First-principles data

We ran PBEsol on SrPbGe2O6 (P4/mmm) and found that its cell parameter a is 5.401 Å, its unit-cell edge length c is 3.824 Å, its density is 7.978 g/cc, its mean NN distance is 2.067 Å, its shortest bond length from Sr to its first coordination sphere is 2.681 Å and its largest Sr–ligand distance in the first coordination shell is 2.701 Å.

We ran r²SCAN on tetragonal RbCu4Te3 (P4/mmm, #123) (biaxially strained by +3% in the (001) plane) and found that its cell parameter a is 4.317 Å, its unit-cell edge length c is 10.47 Å, its density is 6.149 g/cc, its mean NN distance is 2.752 Å, its shortest bond length from Cu to its first coordination sphere is 2.595 Å and its largest Cu–ligand distance in the first coordination shell is 3.053 Å.

We ran PBEsol on monoclinic RuCo3Ge2Si2 (Cm, #8) (biaxially strained by -3% in the (001) plane) and found that its cell parameter a is 11.06 Å, its b lattice parameter is 3.584 Å, its unit-cell edge length c is 5.067 Å, its density is 8.051 g/cc, its mean NN distance is 2.306 Å and its shortest bond length from Ge to its first coordination sphere is 2.305 Å.

When tetragonal Cd2InSbO2 (I4/mmm, #139) (pressurized to 7.5 GPa) is calculated with PBEsol, the cell parameter a is 4.276 Å, the unit-cell edge length c is 11.24 Å, the density is 7.976 g/cc, the mean NN distance is 2.321 Å, the shortest bond length from Cd to its first coordination sphere is 2.240 Å and the largest Cd–ligand distance in the first coordination shell is 2.240 Å.

When trigonal Ge6Si5C (P3m1, #156) (biaxially strained by -2.4% in the (11-20) plane) is calculated with PBEsol, the cell parameter a is 3.749 Å, the unit-cell edge length c is 18.46 Å, the density is 4.265 g/cc, the mean NN distance is 2.258 Å, the shortest bond length from C to its first coordination sphere is 1.990 Å and the largest C–ligand distance in the first coordination shell is 2.271 Å.

When LaLuAl2O6 (P-3m1) (at 3 GPa) is calculated with r²SCAN, the cell parameter a is 3.515 Å, the unit-cell edge length c is 11.38 Å, the density is 6.325 g/cc, the mean NN distance is 1.930 Å, the shortest bond length from Lu to its first coordination sphere is 2.241 Å and the largest Lu–ligand distance in the first coordination shell is 2.241 Å.

When monoclinic Fe5Ni (C2/m, #12) (ε_[010] = +1.2%, uniaxial) is calculated with PBEsol, the cell parameter a is 8.811 Å, the b lattice parameter is 2.873 Å, the unit-cell edge length c is 5.545 Å, the density is 8.427 g/cc, the mean NN distance is 2.430 Å and the shortest bond length from Fe to its first coordination sphere is 2.429 Å.

We ran PBEsol on a two-dimensional crystal of BiSbI6 and found that its cell parameter a is 7.504 Å, its mean NN distance is 3.022 Å, its thickness between the outermost atoms is 3.572 Å, its shortest bond length from I to its first coordination sphere is 3.014 Å and its largest I–ligand distance in the first coordination shell is 3.072 Å.

When rhombohedral LiBiO3 (R-3c, #167) (biaxially strained by -1% in the (0001) plane) is calculated with PBEsol, the cell parameter a is 5.350 Å, the unit-cell edge length c is 14.36 Å, the density is 7.386 g/cc, the mean NN distance is 1.931 Å, the shortest bond length from Li to its first coordination sphere is 1.887 Å and the largest Li–ligand distance in the first coordination shell is 1.887 Å.

We ran PBEsol on a sheet of In2GaSe2S (-0.75% uniaxial strain along a shortest lattice vector) and found that its cell parameter a is 3.818 Å, its b lattice parameter is 20.06 Å, its mean NN distance is 2.510 Å, its thickness between the outermost atoms is 5.262 Å, its shortest bond length from In to its first coordination sphere is 2.539 Å and its largest In–ligand distance in the first coordination shell is 2.764 Å.

We ran PBE+U on monoclinic YFeVO4 (P21/m, #11) and found that its cell parameter a is 6.202 Å, its b lattice parameter is 3.515 Å, its unit-cell edge length c is 8.743 Å and its angle β between the conventional lattice vectors a and c is 103.9 degrees.

We ran PBEsol on trigonal ordered Cd0.5Hg0.5Te (P3m1, #156) and found that its cell parameter a is 4.596 Å, its unit-cell edge length c is 7.533 Å, its density is 6.848 g/cc, its mean NN distance is 2.816 Å, its shortest bond length from Hg to its first coordination sphere is 2.819 Å and its largest Hg–ligand distance in the first coordination shell is 2.825 Å.

When a two-dimensional crystal of Hf2TiSnS8 is calculated with PBEsol, the cell parameter a is 3.552 Å, the b lattice parameter is 12.34 Å, the mean NN distance is 2.472 Å, the thickness between the outermost atoms is 3.268 Å, the shortest bond length from Ti to its first coordination sphere is 2.405 Å and the largest Ti–ligand distance in the first coordination shell is 2.447 Å.

We ran r²SCAN on rock salt SrS (Fm-3m, #225) and found that its cell parameter a is 6.048 Å, its density is 3.593 g/cc and its mean NN distance is 3.024 Å. In experiments on SrS (Fm-3m), a = 6.02 Å and the density is 3.7 g/cm³ (NaCl type).

When tausonite (SrTiO3) (ε_[111] = +2.4%, uniaxial) is calculated with LDA, the cell parameter a is 3.878 Å, the density is 5.229 g/cc, the mean NN distance is 2.094 Å, the shortest bond length from O to its first coordination sphere is 1.939 Å, the largest O–ligand distance in the first coordination shell is 1.939 Å and the mean transverse normal strain is -0.590 %. Experimentally, unstrained SrTiO3 (Pm-3m) has a = 3.905 Å and a density of 5.13 g/cm³ (specific gravity).

We ran r²SCAN on KBiRu2O6 (Imm2) (-3% uniaxial strain along [001]) and found that its cell parameter a is 5.650 Å, its b lattice parameter is 7.794 Å, its unit-cell edge length c is 5.464 Å, its density is 7.539 g/cc, its mean NN distance is 2.068 Å and its shortest bond length from K to its first coordination sphere is 2.464 Å.

When orthorhombic YScAl2N4 (Pmm2, #25) (Pmm2 chemical order, 46% hetero-pairs) is calculated with PBEsol, the cell parameter a is 3.059 Å, the b lattice parameter is 4.542 Å, the unit-cell edge length c is 6.140 Å, the density is 4.747 g/cc and the mean NN distance is 2.100 Å.

When orthorhombic FePdB2 (Amm2, #38) (biaxially strained by -1.2% in the (001) plane) is calculated with PBE, the cell parameter a is 3.022 Å, the b lattice parameter is 3.050 Å, the unit-cell edge length c is 8.075 Å, the density is 8.207 g/cc, the mean NN distance is 1.993 Å and the shortest bond length from Fe to its first coordination sphere is 2.125 Å.

When tetragonal ordered Sn0.5Ge0.5 (I-4m2, #119) (ε_[110] = +3.6%, uniaxial) is calculated with PBE, the cell parameter a is 5.613 Å, the unit-cell edge length c is 3.066 Å, the density is 6.584 g/cc, the mean NN distance is 2.909 Å, the shortest bond length from Sn to its first coordination sphere is 2.909 Å and the largest Sn–ligand distance in the first coordination shell is 3.066 Å.

We ran PBE+U on trigonal NdCrSO6 (P-31c, #163) and found that its cell parameter a is 4.948 Å and its unit-cell edge length c is 9.941 Å.

We ran r²SCAN on a two-dimensional crystal of ordered SnS1.5Se0.5 and found that its cell parameter a is 3.714 Å, its b lattice parameter is 12.84 Å, its mean NN distance is 2.591 Å, its thickness between the outermost atoms is 3.259 Å, its shortest bond length from Se to its first coordination sphere is 2.687 Å and its largest Se–ligand distance in the first coordination shell is 2.705 Å.

We ran rev-vdW-DF2 on trigonal Sn2Si4C3Ge3 (P3m1, #156) (ε_[1-100] = -0.8%, uniaxial) and found that its cell parameter a is 3.366 Å, its unit-cell edge length c is 21.20 Å, its density is 4.795 g/cc, its mean NN distance is 2.130 Å, its shortest bond length from Sn to its first coordination sphere is 2.094 Å and its largest Sn–ligand distance in the first coordination shell is 2.277 Å.

We ran r²SCAN on monoclinic ordered Sn0.5Ge2.5N4 (Pm, #6) (biaxially strained by -3.6% in the (001) plane) and found that its cell parameter a is 7.827 Å, its b lattice parameter is 3.025 Å, its unit-cell edge length c is 8.279 Å, its density is 5.674 g/cc, its mean NN distance is 1.831 Å and its shortest bond length from Sn to its first coordination sphere is 1.963 Å.

We ran PBEsol on orthorhombic ordered Sn0.5Ge0.5O2 (Cmmm, #65) (ε_[001] = -1.5%, uniaxial) and found that its cell parameter a is 6.498 Å, its b lattice parameter is 6.587 Å, its unit-cell edge length c is 3.008 Å, its density is 6.587 g/cc, its mean NN distance is 1.930 Å and its shortest bond length from Sn to its first coordination sphere is 2.020 Å.